## Hf₃Zr₂Si₄(102) surface in P4₁2₁2, #92
r²SCAN results
vacuum work function: 3.92 eV

## MnP-type RhSb
r²SCAN results
V/N: 18.6 A^3/atom
experimental value: volume = 18.23 Å³/atom (diffraction)

## Tl2Cu2SnS4 in Ibam
r²SCAN results
mass density: 6.31 g/cm3
formation energy with respect to competing phases: 35 meV atom⁻¹
cohesive energy: 3.40 eV per atom

## YPd₂Ga in Pnma, #62
r²SCAN results
V/N: 18.2 A^3/atom